Calculated properties

Formula, Space group, System, Theory, Remark, Result, expt.
KLiZnSe2, I-4m2, -, PET-OMAD-S (machine-learned potential), -, bulk modulus K 28 GPa, -
SnSi2Ge3, Cm, (001) in-plane biaxial strain of -1%, r2SCAN, -, distance from tin to the furthest atom in its first coordination sphere 2.627 Å; strain component in the direction normal to (001) 0.599 %, -
CaAl2Se4, I-4, -, PBEsol, -, "softest optical mode frequency at q = 0 (negative if unstable) 77.31 cm-1; relative permittivity εr (electronic contribution, averaged over directions) 6.057; n_avg (long-wavelength limit, mean over directions) 2.461; optical birefringence (extraordinary minus ordinary) -0.112", -
ScLaCuGa, F-43m, -, MS-B86bl, -, volume per atom 22.2 A^3/atom, -
Hf2NiSi2, Immm, -, HSE06, -, formation energy -0.89 eV/atom, -
BaAgAl, P4/nmm, -, SOGGA, -, formation energy -0.17 eV/atom, -
HfCoNiSi3, R3m, -, HSE06, -, volume per atom 14.4 A^3/atom, -
Ta3Nb4, I4/mmm, (110) in-plane biaxial strain of +0.75%, PET-OMat-S (machine-learned potential), without LO-TO splitting, ω_max(Γ) 192 cm-1, -
Rb2FeRuO6, R3m, -, PBEsol, -, bulk modulus K 66 GPa, -
AgZnSn, F-43m, -, PET-OMAD-S (machine-learned potential), -, softest optical mode frequency at q = 0 (negative if unstable) 107.3 cm-1, -
Ag, Fm-3m, -1% uniaxial strain along [110], r2SCAN, -, volume per atom 17.2 A^3/atom, unstrained Ag (Fm-3m): volume = 17.06 Å³/atom (diffraction)
Hf5ZrGa3N3, Cm, -, PBEsol, -, "near-Fermi-level density of states (DOS, window half-width ≈ 0.4 eV) 0.346 states/eV per atom; isotropic shear modulus μ (Hill approximation) 108.8 GPa; aggregate Young's modulus Y (VRH) 267.7 GPa; largest normal-mode wavenumber at the simulation cell's Brillouin-zone center 559.0 cm-1; Hf2GaN–Zr2GaN mixing energy (R3m endmembers as reference) 0.437 meV per atom; Poisson's ratio (Hill) 0.230", -
Zn2NH, R-3m, -, PBEsol, -, formation energy 0.29 eV/atom, -
Rh2NiAl, P4/mmm, -, HSE06, without LO-TO splitting, ω_max(Γ) 322 cm-1, -
InGa2AlSb4, R3m, -, SevenNet-0 (machine-learned potential), -, formation energy -0.14 eV/atom, -
Y3LuCo4, Cm, pressure: 5 GPa, PET-MAD-S 1.6 (machine-learned potential), without LO-TO splitting, ω_max(Γ) 292 cm-1, -
hexagonal La2O3, P-3m1, -, HSE06, -, calculated smallest valence-to-conduction band gap at the same k-point 5.405 eV, "La2O3 (C-form, Ia-3): optical gap = 5.6 eV (film, onset of strong absorption, UV absorption edge)"
LaSeS, Cm, -, r2SCAN, -, static dielectric constant 15.3, -
wurtz-kesterite copper zinc silicon sulfide, -, (001) in-plane biaxial strain of -0.75%, PET-MAD-S 1.6+D3(BJ) (machine-learned potential), -, volume per atom 17.5 A^3/atom, "unstrained Cu2ZnSiS4 (Pmn21): volume = 18.26 Å³/atom (296 K, diffraction)"
Hf2TiC3, I4/mmm, -, PBEsol, -, C33 549.0 GPa; C44 166.4 GPa; Poisson's ratio (Hill) 0.205; longitudinal sound speed in the polycrystalline material 6.886 km/s; vt (polycrystal) 4.193 km/s; Debye temperature ΘD from the average sound velocity 610.5 K, -
Ta5Rh, P4/mmm, (001) in-plane biaxial strain of +1%, HSE06, -, "near-Fermi-level density of states (DOS, window half-width ≈ 0.2 eV) 0.639 states/eV per atom; strain-induced change in total energy 3.238 meV per atom; average in-plane stress (tensile positive) 3.157 GPa", -
MgCdZn2S4, I-4, -, r2SCAN, -, electron effective mass m* 0.21 m₀, -
HfTiSi2O8, I-4m2, -, PBEsol+U, doubtful: it includes the strain energy of another functional's geometry, HfSiO4–TiSiO4 mixing energy (I41/amd endmembers as reference) 11.79 meV per atom, -
CdP2, Pna21, -, PET-OMAD-S (machine-learned potential), -, bulk modulus K 62 GPa, -